Calculations on As3BrCl2Zn6 (space group P31m, #157) with r2SCAN+D3(BJ) yield a volume of 23.9 Å³ per atom.
With BLYP, we obtain for Mg2O3Zn (space group Immm, #71) a volume of 10.1 Å³ per atom.
Calculations on α-tantalum with PW91 yield a volume of 18.3 Å³ per atom. As measured, it has a volume of 18.06 Å³/atom (diffraction).
With PET-OMat-S (machine-learned potential), we obtain for tetragonal lead titanate (+2% biaxial strain in the (001) plane) (remark: doubtful: it relaxed to a cell whose proportions differ from the given one's by over 8%) a volume of 13.9 Å³ per atom. Experiment gives unstrained PbTiO3 (P4mm) a volume of 12.67 Å³/atom (158 K, diffraction).
Calculations on SSeSn2 (space group R-3m, #166) (-0.5% biaxial strain in the (11-20) plane) with LAK yield a volume of 27.6 Å³ per atom.
Calculations on C2MoW (space group Pmm2, #25) with DFT (PBEsol) yield a volume of 10.3 Å³ per atom.
Calculations on As4Cl4P2Pb3 (space group P3m1, #156) (at 4 GPa) with rev-vdW-DF2 yield a volume of 23.5 Å³ per atom.
With PET-OMat-S (machine-learned potential), we obtain for EuHfKO6W (space group F-43m, #216) a volume of 13.6 Å³ per atom.